{"compound": "trigonal Hf2ZrSn2S10", "space_group": "P-3m1, no. 164", "system": "cell parameters taken from Hf2ZrSn2Se10", "method": "optB88-vdW", "calculated energy gap [eV]": 1.0}
{"compound": "tetragonal PtAu4Ag4", "space_group": "I4/mmm, no. 139", "method": "LDA (VWN)", "electronic DOS in a window of about ±0.2 eV centered on the Fermi energy [states/eV per atom]": 0.290}
{"compound": "triclinic InPS3Se", "space_group": "P1, no. 1", "method": "DFT-HSE06", "mean atomic volume [Å3/atom]": 26}
{"compound": "orthorhombic Co2PtNi", "space_group": "Pmma, no. 51", "system": "at p = 4 GPa", "method": "DFT-PBEsol", "magnetization M [μB per atom]": 1.1}
{"compound": "hexagonal MnNi5", "space_group": "P-62m, no. 189", "system": "-2.25% isotropic strain within the (0001) plane", "method": "DFT-HSE06", "magnetization M [μB per atom]": 1.3}
{"compound": "vanadium(IV) oxide(R)", "system": "-0.75% strain applied along the [110] axis", "method": "DFT-r2SCAN", "mean atomic volume [Å3/atom]": 10, "experimental value": "unstrained VO2 (P42/mnm): volume 9.77 Å³/atom (diffraction)"}
{"compound": "Lu2Si2O7", "space_group": "C2/m", "system": "at 3 GPa", "method": "DFT-r2SCAN", "mh* (harmonic average over directions) [m_e]": 2.670}
{"compound": "cubic NaAc2OsSe6", "space_group": "Fm-3m, no. 225", "method": "DFT (LDA)", "electronic DOS in a window of about ±0.2 eV centered on the Fermi energy [states/eV per atom]": 0.919}
{"compound": "TlAlPo2", "space_group": "I4/mcm", "system": "+4.5% biaxial strain in the (001) plane", "method": "rSCAN", "calculated energy gap [eV]": 0.2}
{"compound": "SrTa2As2O11", "space_group": "Cm", "method": "rSCAN", "remark": "doubtful: it includes the strain energy of another functional's geometry", "ΔHf [eV atom⁻¹]": -2.5}
{"compound": "SrHOF", "space_group": "P63mc", "system": "+4.5% shear strain between [1-100] and [11-20]", "method": "MVS", "remark": "doubtful", "mh* (harmonic average over directions) [m_e]": 7.547}
{"compound": "tetragonal LiAgScAlS4", "space_group": "I-4, no. 82", "method": "MGGAC", "mh* (harmonic average over directions) [m_e]": 1.994}
{"compound": "Cd2BiSbO6", "space_group": "R-3", "method": "DFT-r2SCAN", "mh* (harmonic average over directions) [m_e]": 1.344, "median energy of optical transitions [eV]": 6.761}
{"compound": "hexagonal ordered Mg0.875Zn0.125", "space_group": "P-6m2, no. 187", "system": "-1% strain applied along the [1-100] axis", "method": "DFT-r2SCAN", "remark": "doubtful", "electronic DOS in a window of about ±0.2 eV centered on the Fermi energy [states/eV per atom]": 0.287}
{"compound": "trigonal Al6NP4As", "space_group": "P3m1, no. 156", "method": "GFN1-xTB (tight binding)", "remark": "without LO-TO splitting", "ω_max(Γ) [cm-1]": 528}
{"compound": "rhombohedral BaCoC2O6", "space_group": "R-3m, no. 166", "method": "DFT-PBEsol", "magnetization M [μB per atom]": 0.3}
{"compound": "triclinic CuAg3Hg2Si2S8", "space_group": "P1, no. 1", "system": "at p = 1 GPa", "method": "DFT-r2SCAN", "mean atomic volume [Å3/atom]": 21}
{"compound": "CdI2-type silicon(IV) sulfide", "space_group": "P-3m1, no. 164", "method": "DFT (LDA)", "mean atomic volume [Å3/atom]": 17, "experimental value": "SiS2 (I-42d): volume 21.34 Å³/atom (diffraction)"}
{"compound": "ZrCoGe2", "space_group": "P4/nmm", "method": "DFT-r2SCAN", "mean atomic volume [Å3/atom]": 16}
{"compound": "cubic ScMn2", "space_group": "Fd-3m, no. 227", "method": "MACE-MPA-0 (machine-learned potential)", "polycrystalline longitudinal elastic wave velocity vl [km/s]": 5.773, "transverse sound velocity vt of the polycrystalline aggregate [km/s]": 2.669, "elastic-constant Debye temperature TD [K]": 370.1}
{"compound": "rhombohedral SrBi2NbO6", "space_group": "R3, no. 146", "method": "SevenNet-0 (machine-learned potential)", "remark": "doubtful: it relaxed to a cell whose proportions differ from the given one's by over 8%", "elastic constant C44 [GPa]": 19.61, "Poisson's ratio (Hill)": 0.390, "polycrystalline longitudinal elastic wave velocity vl [km/s]": 3.551, "transverse sound velocity vt of the polycrystalline aggregate [km/s]": 1.506, "elastic-constant Debye temperature TD [K]": 201.2}
{"compound": "downeyite (selenious anhydride)", "system": "-2.4% strain applied along the [100] axis", "method": "GW (G₀W₀@r2SCAN)", "calculated direct gap Eg,dir [eV]": 5.583, "median energy of optical transitions [eV]": 8.989}
{"compound": "ZnInAsSe", "space_group": "R3m", "system": "+1.5% biaxial strain in the (0001) plane", "method": "DFT-r2SCAN", "median energy of optical transitions [eV]": 4.304, "strain energy [meV per atom]": 4.153, "avg. in-plane stress (+ = tension) [GPa]": 1.740}
{"compound": "FeCo2Pt5Ni2", "space_group": "P2/m", "method": "EAM (force field)", "mean atomic volume [Å3/atom]": 13}
{"compound": "Ti5Al", "space_group": "P-62m", "method": "DFT-PBEsol", "ΔHf [eV atom⁻¹]": -0.2}
{"compound": "trigonal PbCdS2", "space_group": "P3m1, no. 156", "system": "at p = 1 GPa", "method": "DFT-r2SCAN", "ΔV/V0 [%]": -2.255}
{"compound": "monoclinic Pb3Zn2CdS3Se3", "space_group": "Cm, no. 8", "method": "DFT-PBEsol", "remark": "doubtful", "effective mass of electrons [m_e]": 0.75}
{"compound": "tetragonal ZnTaNi2", "space_group": "P4/mmm, no. 123", "method": "mBEEF", "mean atomic volume [Å3/atom]": 13}
{"compound": "pyrochlore calcium pyrotantalate", "method": "DFT-r2SCAN", "bulk modulus [GPa]": 165}
{"compound": "trigonal Cd2SnSSe2", "space_group": "P-3m1, no. 164", "method": "mBEEF", "electronic DOS in a window of about ±0.2 eV centered on the Fermi energy [states/eV per atom]": 0.061}
{"compound": "tetragonal Ba2NiPtRu2Ge4", "space_group": "P-4m2, no. 115", "system": "biaxially strained by +2.25% in the (001) plane, cell otherwise fixed", "method": "TM", "electronic DOS in a window of about ±0.2 eV centered on the Fermi energy [states/eV per atom]": 0.411}
{"compound": "orthorhombic sulfuric anhydride", "space_group": "Ama2, no. 40", "method": "HSE06+D3", "a-axis length [Å]": 4.732, "length of lattice vector b [Å]": 9.308, "length of lattice vector c [Å]": 4.834, "ρ [g/cc]": 2.497, "⟨dNN⟩ [Å]": 1.444, "experimental value": "SO3 (phase not stated): density 2.29 g/cm³ (298 K)"}